Simulation summary

Li2CS2O [Cc] by DFT (PBE) -> volume 15.9 Å³/atom
LiO4I [I41/a] by PBE+D3(BJ) -> volume 12.3 Å³/atom; vs experimental value: LiO4I (P21/c): volume = 14.40 Å³/atom (diffraction)
BiFeO3 [R3c] by PET-OMat-S (machine-learned potential) (remark: not the ground state) -> volume 12.9 Å³/atom; vs experimental value: volume = 12.47 Å³/atom (295 K, diffraction)
Al5GaP3As3 [P31m] by GFN1-xTB (tight binding) -> volume 21.7 Å³/atom
rhombohedral GeSe [R3m] by r2SCAN meta-GGA (remark: doubtful: it relaxed to a cell whose proportions differ from the given one's by over 8%) -> volume 23.7 Å³/atom; vs experimental value: GeSe (Pnma): volume = 22.91 Å³/atom (diffraction)
CdZnS2 [P-4m2] by Stillinger-Weber (force field) -> volume 22.2 Å³/atom
rock-salt CdS by DFT (PBEsol) -> volume 19.8 Å³/atom; vs experimental value: CdS (F-43m): volume = 24.81 Å³/atom (diffraction)
TiGeO4 [Cmmm] by DFT (PBEsol) -> volume 9.9 Å³/atom
Cs2Tl2Cl3F3 [R3m] by PET-MAD-S 1.6+D3(BJ) (machine-learned potential) -> volume 27.0 Å³/atom
ScGaIn2O6 [R3] by SevenNet-l3i5 (machine-learned potential) -> volume 12.1 Å³/atom
In2AgAu5O4 [Pm] by r2SCAN meta-GGA -> volume 19.2 Å³/atom
ZnCdHg2S3Se [Pmm2] by DFT (PBE) -> volume 25.7 Å³/atom
cubic GaSb by r2SCAN meta-GGA -> volume 28.7 Å³/atom
NbW [Pm-3m] by r2SCAN meta-GGA -> volume 16.8 Å³/atom
HfZrO4 [P21/m] by CHGNet 0.3.0 (machine-learned potential) -> volume 11.5 Å³/atom
Y4Sb2S3 [P-6m2] by optB88-vdW -> volume 27.6 Å³/atom
WSSe [R3m] by PBE+D3(BJ) -> volume 18.5 Å³/atom
Heusler LiAg2Sn by PET-OMat-S (machine-learned potential) -> volume 18.8 Å³/atom; vs experimental value: volume = 17.90 Å³/atom (293 K, diffraction)
beta-Ga2O3 [C2/m] by DFT (PBE) -> volume 11.0 Å³/atom; vs experimental value: volume = 10.44 Å³/atom (273 K, diffraction)
Ru5Si3 [Pbam] by DFT-LDA -> volume 12.6 Å³/atom
Ni2PtPd3Si3 [Amm2] by DFT (PBEsol) -> volume 13.2 Å³/atom
Mg2Cd2CaZnO6 [Cm] by r2SCAN meta-GGA -> volume 14.1 Å³/atom
Ti3NbAl2C2 [P3m1] by DFT (PBE) -> volume 14.1 Å³/atom
In6Te4SeS [Cm] by PBE+D3(BJ) -> volume 29.0 Å³/atom
Si6Sn5Ge [P31m] by r2SCAN meta-GGA -> volume 26.1 Å³/atom
CoNiSi2 [Pmc21] by PET-OMAD-S (machine-learned potential) -> volume 11.6 Å³/atom
CsRbSnI6 [F-43m] by PET-MAD-S 1.6 (machine-learned potential) -> volume 44.2 Å³/atom
CaCdF4 [R-3m] by PBE+D4 -> volume 13.8 Å³/atom
Li4ZrTiSi2O10 [P4mm] by DFT (PBEsol) -> volume 10.5 Å³/atom
NbW2S3Se3 [Cm] by PBE+D3(BJ) -> volume 18.9 Å³/atom
MnCoAs [P-62m] by MACE-MPA-0 (machine-learned potential) -> volume 13.2 Å³/atom
HfZr5N6O3 [Cm] by MACE-MPA-0+D3(BJ) (machine-learned potential) -> volume 12.2 Å³/atom